Computed values

When Rb substituting for K (8-fold site) in K2As3 (space group Fmmm) (1 in 12) is calculated with DFT-r2SCAN, the length of lattice vector a is 8.757 Å, the b-axis length is 9.846 Å, the c is 14.98 Å, the ⟨d⟩ from the doped site to its 8 NNs is 3.582 Å and the relative change in mean atomic volume is 1.145 %.
When Li2CrO2F (space group P-3m1) is calculated with DFT-HSE06 (remark: not the ground state), the length of lattice vector a is 2.902 Å and the c is 7.065 Å.
When chalcopyrite ZnSnP2 (space group I-42d) is calculated with DFT-r2SCAN, the length of lattice vector a is 5.647 Å and the c is 11.32 Å. In the lab, it shows a = 5.65, c = 11.3 Å.
When Sn3Pb2CdTe5Se (space group P1, #1) is calculated with DFT-PBEsol, the length of lattice vector a is 4.401 Å, the b-axis length is 8.758 Å, the c is 9.870 Å, the volumetric mass density is 7.341 g/cm^3, the mean nearest-neighbor separation is 3.025 Å and the mean bond length at the Se site for 6-fold coordination is 3.015 Å.
When a potassium-on-strontium substitution (14-fold site) in Bi3Sr5 (space group P63/mcm, #193) (1 in 20) is calculated with DFT-PBEsol, the length of lattice vector a is 9.700 Å, the c is 7.339 Å, the ⟨d⟩ from the doped site to its 14 NNs is 3.783 Å and the relative change in mean atomic volume is 0.409 %.
We ran DFT-r2SCAN on cubic antiperovskite Ca3GeO and found that its length of lattice vector a is 4.715 Å. As measured, it has a = 4.728 Å (diffraction).
We ran DFT-r2SCAN on a scandium-on-tantalum substitution (site 2 of 2) in IrTa (space group Pmma, #51) (1 in 12) and found that its length of lattice vector a is 13.77 Å, its b-axis length is 2.886 Å, its c is 4.815 Å, its ⟨d⟩ from the doped site to its 12 NNs is 2.841 Å and its relative change in mean atomic volume is 0.482 %.
We ran DFT-r2SCAN on a rhenium-on-manganese substitution in a sheet of Mn2MgO8 (1 in 6) and found that its length of lattice vector a is 5.552 Å, its thickness d from the bottommost to the topmost atom is 6.761 Å, its ⟨d⟩ from the doped site to its 4 NNs is 1.725 Å and its relative variation of the area per atom is 1.424 %.